{"compound": "ordered Ta₀.₅Nb₀.₅", "space_group": "P2₁/m", "method": "DFT-r2SCAN", "cell parameter a [Å]": 2.866, "length of lattice vector b [Å]": 4.657, "lattice constant c [Å]": 5.492, "ρ_calc [g/cm3]": 12.61, "average nearest-neighbor distance [Å]": 2.832, "lattice parameter β (conventional cell) [deg]": 100.3}
{"compound": "Ge₄Sn₂S₄TeSe", "space_group": "Cm", "system": "-1.5% biaxial strain parallel to (001)", "method": "DFT-PBEsol", "average volume per atom [Å3/atom]": 21.8}
{"compound": "CaAgCu₄", "space_group": "F-43m", "method": "DFT-PBEsol", "DOS near EF (about ±0.2 eV) [states/eV per atom]": 0.495, "Hill-averaged shear modulus GH [GPa]": 36.76, "Young's modulus (Voigt–Reuss–Hill average) [GPa]": 98.73, "stiffness matrix element C11 [GPa]": 149.7, "stiffness matrix element C12 [GPa]": 82.40, "stiffness matrix element C44 [GPa]": 38.98}
{"compound": "Fe₃Co₄Ge", "space_group": "P4/mmm", "system": "P = 4 GPa", "method": "DFT-r2SCAN", "DOS near EF (about ±0.2 eV) [states/eV per atom]": 0.283, "spin polarization near EF [%]": 7.95, "maximum spin magnetic moment on a single atom [μB]": 3.143}
{"compound": "SrScNiAs2", "space_group": "I-4m2", "method": "DFT-r2SCAN", "formation energy [eV per atom]": -1.04}
{"compound": "BaSrPb₂O₆", "space_group": "Imm2", "method": "DFT-HSE06", "lowest Γ-point phonon frequency excluding acoustic modes (imaginary reported as negative) [cm-1]": -50.55}
{"compound": "Ca3CdO4", "space_group": "Pmmm", "method": "r2SCAN+D3(BJ)-ATM", "average volume per atom [Å3/atom]": 13.4}
{"compound": "Y₂Au₂Zn", "space_group": "Cmmm", "method": "DFT-r2SCAN", "theoretical VBM–CBM gap [eV]": 0.00}
{"compound": "RbCsPdC2", "space_group": "P3m1", "method": "DFT (LDA)", "average volume per atom [Å3/atom]": 25.7}
{"compound": "Al₂Ti₄O₁₁", "space_group": "P-1", "method": "SevenNet-l3i5+D3(BJ) (machine-learned potential)", "lowest Γ-point phonon frequency excluding acoustic modes (imaginary reported as negative) [cm-1]": 71.24}
{"compound": "Mg₃HgS₃Te", "space_group": "Pmm2", "method": "GW (G0W0@HSE06)", "theoretical VBM–CBM gap [eV]": 2.13}
{"compound": "Ga₅NP₃As", "space_group": "R3m", "method": "GFN1-xTB (tight binding)", "average volume per atom [Å3/atom]": 20.9}
{"compound": "Ni₃Ag₂Bi", "space_group": "P-6m2", "method": "revTPSS", "DOS near EF (about ±0.2 eV) [states/eV per atom]": 0.841}
{"compound": "V2Ni4Al3Ga3", "space_group": "I4/mmm", "method": "DFT-r2SCAN", "ρ_calc [g/cm3]": 6.938, "average nearest-neighbor distance [Å]": 2.516, "cell parameter a [Å]": 3.851, "lattice constant c [Å]": 20.23, "avg. distance from Al to its 13 NNs [Å]": 2.656, "avg. distance from Ga to its 13 NNs [Å]": 2.657}
{"compound": "anti-ThCr2Si2-type Er₂BiO₂", "method": "PBEsol+SOC", "total magnetic moment per atom [μB/atom]": 1.07}
{"compound": "CoIr₃Sb₄S₄", "space_group": "R3", "method": "DD-r2SCANH", "theoretical VBM–CBM gap [eV]": 1.54}
{"compound": "ordered Sn₀.₆Si₀.₃Ge₀.₁", "space_group": "R3m", "method": "DFT-PBEsol", "average volume per atom [Å3/atom]": 28.8}
{"compound": "In₂AlGaB₂N₆", "space_group": "P1", "method": "DFT-PBEsol", "me* [m₀]": 0.34}
{"compound": "PtPb", "space_group": "P6₃/mmc", "method": "MS-B86bl", "average volume per atom [Å3/atom]": 22.0, "lab value": "volume = 21.49 Å³/atom (diffraction)"}
{"compound": "RbTlI₂O₆", "space_group": "Pm", "method": "r2SCAN+rVV10", "me* [m₀]": 0.48}
{"compound": "TlInCd₂F₄Cl₂", "space_group": "I4mm", "system": "P = 4 GPa", "method": "GW (G0W0@HSE06)", "theoretical minimum direct energy gap [eV]": 4.713}
{"compound": "fluorite-type lead dioxide", "method": "SevenNet-l3i5 (machine-learned potential)", "average volume per atom [Å3/atom]": 13.2, "lab value": "PbO2 (P42/mnm): volume = 13.88 Å³/atom (diffraction)"}
{"compound": "TiNbMoGa", "space_group": "P4mm", "method": "rev-vdW-DF2", "theoretical VBM–CBM gap [eV]": 0.00}
{"compound": "ordered BaS₀.₇₅Te₀.₂₅", "space_group": "Pmmm", "method": "DFT (LDA)", "average volume per atom [Å3/atom]": 33.4}